Calculated properties

Within DFT-PBEsol, a V(Si)^0 center (site 4 of 4) in Ge2Si in P3m1, #156 (36-atom cell) is found to have an average outward displacement of the defect's nearest neighbors of -0.535 Å and a largest host-atom relaxation distance of 1.914 Å.
Within DFT-HSE06, a 2D sheet of SnBiSbTe4 in R3m, #160 (2 layers) is found to have a calculated electronic band gap of 0.7 eV.
Within BLYP, In substituting for Pt in a sheet of PtTe2 (25% In) is found to have an E_vac − EF of 4.6 eV.
Within MACE-MPA-0 (machine-learned potential), BaSbO2Cl in Cmcm, #63 is found to have a ΔHf of -2.2 eV atom⁻¹.
A P(O) center (next to 3 Sn) in Zn2Sn3O8 in P63mc, #186 (1 in 16) was studied in DFT-PBEsol, where its total spin moment ms of the cell equals 0.977 Bohr magnetons and its maximum local spin moment equals 0.220 Bohr magnetons.
P substituting for N (site 2 of 4) in Nb4WCN4 in P3m1 (1 in 16) was studied in DFT-PBE (remark: doubtful: it includes the strain energy of another functional's geometry), where its substitution energy E_sub equals 2.5 eV.
Within r²SCAN+rVV10, pyrite-type palladium diselenide (remark: doubtful: it includes the strain energy of another functional's geometry) is found to have a ΔHf of -0.3 eV atom⁻¹.
Within PET-OMat-S (machine-learned potential), the (10-10) surface of FeCo2Si6 in P-3m1 (6.5 Å film) is found to have a surface energy of 1.7 J m-2.
The (11-20) surface of CdHgTe2 in P3m1 (6.9 Å film) was studied in PBEsol+D3(BJ) (remark: doubtful: it includes the strain energy of another functional's geometry), where its surface energy equals 0.4 J m-2.
Within PBE+D3(BJ), a 2D sheet of As2O3 (arsenic(III) oxide) in P21/c, #14 (1 layer) is found to have a CBM depth below vacuum of 2.3 eV.
In2CO (11-20) in R3m, #160 (5.5 Å film) was studied in DFT-PBE (remark: doubtful), where its E_vac − EF equals 4.7 eV.
The (010) surface of Ge2Sb2Te5 (GST-225) in Cm, #8 (12.0 Å film) was studied in DFT-r2SCAN, where its IP equals 4.6 eV.
Within DFT-PBEsol, a sheet of GeBiSbTe4 (remark: doubtful) is found to have an IP of 4.7 eV.
Td-tungsten diselenide in Pmn21, #31 was studied in PBE+D3(BJ), where its cell parameter a equals 3.289 Å, its unit cell dimension b equals 5.906 Å and its cell length c equals 12.62 Å.
Within DFT-PBE, a V(Ti)^0 center in ZrTiN2 in P4/mmm, #123 (32-atom cell) is found to have a DOS within ~0.4 eV of EF of 0.415 states/eV per atom.
Within DFT-PBE, MoCu2Al (110) in P4/mmm, #123 (3.9 Å film) is found to have a surface energy of 1.5 J m-2.
W2P3N in Cm, #8 was studied in PET-OMat-S (machine-learned potential), where its polycrystalline transverse sound velocity equals 3.104 km/s and its θD^el equals 420.8 K.
Within DFT-PBE, a 2D sheet of Li2ReCl6 is found to have an IP of 6.6 eV.
Within r²SCAN+rVV10, CuAl3 (111) in Pm-3m, #221 (9.0 Å film) (remark: doubtful: it includes the strain energy of another functional's geometry) is found to have a surface energy of 1.0 J m-2.
A Pb(Al) center (4-fold site) in Pt2TiAl6 in C2/m, #12 (1 in 24) was studied in PET-MAD-S 1.6 (machine-learned potential), where its substitution energy E_sub equals 2.1 eV.
Cl substituting for Se in HfSn2S5Se in P3m1 (1 in 4) was studied in optB86b-vdW (remark: doubtful: it includes the strain energy of another functional's geometry), where its substitution energy E_sub equals -0.9 eV.
Within DFT-PBE, B2Si13Sn15 in P1, #1 (middle pair) (remark: doubtful) is found to have a pair binding energy (negative = bound) of 0.030 eV.
A Nb(Ti)^0 center (next to 12 Co, 2 Nb and 2 Ti) in Ti2NbCo8Al in Pmm2, #25 (24-atom cell) was studied in DFT-PBEsol (remark: doubtful), where its total spin moment ms of the cell equals 3.643 Bohr magnetons.
As measured, MgTe (P63mc) has a volume of 32.42 Å³/atom (diffraction). wurtzite MgTe in P63mc was studied in r²SCAN+D4, where its average volume per atom equals 33 Å³ per atom.